Calculated properties

## tetragonal BaMgHfZrO$_{6}$ (space group I$\bar{4}$)
r2SCAN results
hole mass (harmonic mean over directions): 1.304 m_e

## cubic scandium monotelluride (space group Fm$\bar{3}$m)
PBEsol results
density: 5.846 g/cm³
mean distance to the nearest neighbour: 2.905 Å
lattice constant a: 5.809 Å
mean distance from the Te site to its 6 nearest neighbours: 2.905 Å
expt.: ScTe (hexagonal, P63/mmc): density = 5.65 g/cm³ (298 K)

## indium monosulfide, free-standing 2D crystal
r2SCAN results
mean electron effective mass: 0.25 m_e

## rhombohedral gallium bismuth aluminum oxide (GaBi$_{3}$Al$_{4}$O$_{12}$) (space group R3)
PBEsol results
density: 7.822 g/cm³
mean distance to the nearest neighbour: 1.968 Å
lattice constant a: 5.255 Å
lattice constant c: 26.54 Å
mean distance from the Bi site to its 6 nearest neighbours: 2.386 Å

## tetragonal intermetallic Co$_{2}$GaSn (space group P4/mmm)
SevenNet-l3i5 (machine-learned potential) results
remark: doubtful: it relaxed to a cell whose proportions differ from the given one's by over 8%; without LO-TO splitting
highest zone-center phonon frequency: 220 cm-1

## trigonal intermetallic Ag$_{2}$InSn (space group P3m1)
r2SCAN results
remark: doubtful
density of states within about 0.2 eV of the Fermi level: 0.346 states/eV per atom

## trigonal ordered Ga$_{0.5}$Al$_{0.5}$N (space group P3m1)
PBEsol results
remark: without LO-TO splitting
highest zone-center phonon frequency: 700 cm-1

## FeSi-type OsSi (space group P213)
PET-OMat-S (machine-learned potential) results
volume: 13.8 Å³/atom
expt.: volume = 13.22 Å³/atom (diffraction)

## orthorhombic scandium niobium hydride (ScNbH$_{2}$) (space group Pmmm), +2.4% uniaxial strain along [100]
PBE results
lowest optical phonon at the zone centre (negative if imaginary): 138.3 cm⁻¹

## trigonal ordered TiSTe$_{0.5}$Se$_{0.5}$ (space group P3m1)
optB88-vdW results
formation energy: -1.29 eV/atom

## HfTa4W2C7 (space group R3m), -0.75% biaxial strain in the (0001) plane
r2SCAN results
density of states within about 0.4 eV of the Fermi level: 0.319 states/eV per atom
energy relative to the unstrained cell: 2.302 meV/atom
mean in-plane stress, positive in tension: -4.425 GPa

## r-BN (space group R3m)
LDA results
calculated band gap: 3.92 eV
expt.: optical gap = 5.95 eV (3-layer polytype, 8 K, micro-photoluminescence)

## monoclinic cesium iron oxide (Cs$_{3}$FeO$_{3}$) (space group P2$_{1}$/c)
r2SCAN results
largest spin moment on one atom: 3.890 μB

## rhombohedral GeSb$_{2}$S$_{2}$Te$_{2}$ (space group R3m)
HSE06 results
calculated smallest direct gap: 1.011 eV

## CoRh (space group P4/mmm)
PBEsol results
density of states within about 0.2 eV of the Fermi level: 1.265 states/eV per atom
spin polarisation near the Fermi level: -28.39 %
largest spin moment on one atom: 1.788 μB

## cubic SbNi$_{3}$F$_{12}$ (space group Im$\bar{3}$m)
PBE+U results
lattice constant a: 7.856 Å

## tetragonal intermetallic RuRhAl$_{2}$ (space group P4/mmm), -2% uniaxial strain along [110]
MACE-MPA-0 (machine-learned potential) results
volume: 13.4 Å³/atom

## trigonal Ga$_{3}$NPAs (space group P3m1), -2.4% biaxial strain in the (11-20) plane
PBE results
density of states within about 0.2 eV of the Fermi level: 0.070 states/eV per atom
energy relative to the unstrained cell: 11.20 meV/atom
mean in-plane stress, positive in tension: -4.207 GPa

## rhombohedral intermetallic Ni$_{3}$Cu$_{3}$Sn$_{2}$ (space group R3m), at 3 GPa
r²SCAN+rVV10 results
calculated band gap: 0.00 eV

## orthorhombic ordered Ge$_{0.5}$Si$_{0.5}$O$_{2}$ (space group Cmmm), +1.2% uniaxial strain along [100]
PBE results
remark: without LO-TO splitting
highest zone-center phonon frequency: 837 cm-1

## elpasolite (dipotassium sodium hexafluoroaluminate), +1% biaxial strain in the (110) plane
PET-OMat-S (machine-learned potential) results
volume: 14.3 Å³/atom
expt.: unstrained K2NaAlF6 (Fm-3m): volume = 13.36 Å³/atom (diffraction)

## TaNbN2 (space group Imm2)
PBEsol results
transverse speed of sound in a polycrystal: 4.700 km/s
elastic Debye temperature: 702.2 K

## monoclinic tantalum vanadium oxide (TaVO$_{5}$) (space group P2$_{1}$/m)
r2SCAN results
volume: 12.9 Å³/atom
expt.: TaVO5 (Pnma): volume = 16.19 Å³/atom (diffraction)

## GeSi7 (space group Pmm2)
GFN1-xTB (tight binding) results
hole mass (harmonic mean over directions): 0.284 m_e